DFT results

LiVO2 [P63/mmc] / PET-OMAD-S (machine-learned potential) / V/N 8.0 Å3/atom
TiCuCoAl [F-43m] / PBEsol+DMFT / long-time d-shell moment in the paramagnet (maximum over sites) 0.332 Bohr magnetons / max. instantaneous d moment 1.617 Bohr magnetons / mass enhancement factor 1.344
Bi<sub>2</sub>PdBaO<sub>6</sub> [R3, rhombohedral] / r2SCAN+D3(BJ)-ATM (remark: without LO-TO splitting) / highest phonon wavenumber at q = 0 (without LO–TO splitting) 642 cm^-1
Pd2Au2Zn [I4/mmm] / HSE06 / second-order elastic constant C<sub>33</sub> 171.4 GPa / second-order elastic constant C<sub>44</sub> 67.65 GPa / VRH Poisson's ratio 0.380 / longitudinal acoustic velocity (polycrystalline average) 3.761 km/s / v<sub>t</sub> (polycrystal) 1.654 km/s / Debye temperature derived from elastic moduli 222.2 K
Cu3Au-type Ir<sub>3</sub>Ti / PBEsol / electron-phonon resistivity at 300 K 11.5 μΩ-cm
Zn<sub>4</sub>MoZr [F-43m, cubic], +1% (111) biaxial strain / LDA / V/N 14.4 Å3/atom
RuTaN<sub>2</sub> [Pmm2, orthorhombic] / r2SCAN / density 11.62 g/cm^3 / average nearest-neighbor distance 2.124 angstrom / a-axis length 2.830 angstrom / unit-cell edge length b 2.897 angstrom / c-axis lattice parameter 5.405 angstrom / average Ru-site bond length (6 nearest neighbors) 2.307 angstrom
Al<sub>2</sub>GaAs<sub>2</sub>Sb [Imm2, orthorhombic] / r2SCAN / computed band-gap energy 1.35 eV
Ir2Pt [Immm] / r2SCAN / computed band-gap energy 0.00 eV
Mg2YCo2 [I4/mmm] / HSE06 / density of electronic states g(E) within roughly 0.2 eV on either side of the Fermi level 0.527 states/eV per atom / degree of spin polarisation around E<sub>F</sub> -3.95 % / maximum atom-resolved spin moment 2.040 Bohr magnetons
IrHfLiGe [F-43m, cubic] / PET-OMat-S (machine-learned potential) (remark: without LO-TO splitting) / highest phonon wavenumber at q = 0 (without LO–TO splitting) 383 cm^-1
MoTa<sub>3</sub>As<sub>4</sub> [C2, monoclinic] / r2SCAN / average Mo-site bond length (6 nearest neighbors) 2.594 angstrom
W<sub>2</sub>BiCuO<sub>8</sub> [P1, triclinic] / r2SCAN / computed band-gap energy 1.36 eV; vs measured: band gap = 1.97 eV (powder, band-edge photoluminescence)
ZnPt<sub>3</sub>CaSr [R3m, rhombohedral], [1-100] axis strained uniaxially by +0.75% / MACE-MPA-0 (machine-learned potential) / softest optical mode frequency at q = 0 (negative if unstable) 71.84 cm^-1
SnAgLa [P6<sub>3</sub>mc, hexagonal] / PBEsol / formation energy from the elements -0.68 eV per atom
ZnSn4SeTe4 [I4mm] / HSE06 / density of electronic states g(E) within roughly 0.2 eV on either side of the Fermi level 0.047 states/eV per atom
PbLu<sub>2</sub>I<sub>2</sub> [R-3m, rhombohedral] / HISS / computed band-gap energy 0.54 eV
LaLuS3 [Cmcm] / PBEsol / bulk modulus 81 GPa
Mg<sub>3</sub>Pt<sub>2</sub>Rh [P4/mmm, tetragonal] / PBEsol+DMFT / long-time d-shell moment in the paramagnet (maximum over sites) 0.033 Bohr magnetons / max. instantaneous d moment 0.968 Bohr magnetons / mass enhancement factor 1.033
wurtzite InP [P63mc] / LDA / computed E<sub>g</sub>^dir 0.661 eV; vs measured: InP (P63mc): band gap = 1.42 eV (nanostructure, 300 K, photoluminescence)
Y2SbTe [C2/m] / r2SCAN / a-axis length 7.575 angstrom / unit-cell edge length b 4.378 angstrom / c-axis lattice parameter 7.601 angstrom / density 5.969 g/cm^3 / average nearest-neighbor distance 3.072 angstrom / average distance from Y to its 6 nearest neighbors 3.098 angstrom
Al<sub>3</sub>GaP<sub>3</sub>Sb [Cm, monoclinic] / HISS / softest optical mode frequency at q = 0 (negative if unstable) 71.97 cm^-1
ZnSe [Fm-3m], +1% biaxial strain in the (001) plane / mBEEF / density of electronic states g(E) within roughly 0.2 eV on either side of the Fermi level 0.286 states/eV per atom / avg. Fermi velocity v<sub>F</sub> 3.900 10⁵ m/s / E<sub>strain</sub> 1.309 meV atom⁻¹ / average in-plane normal stress (+ tensile, − compressive) 0.852 GPa
InGa<sub>2</sub>Zr [P4/mmm, tetragonal] / PBEsol / (ρλ)_c 10.77 10⁻¹⁶ Ω m²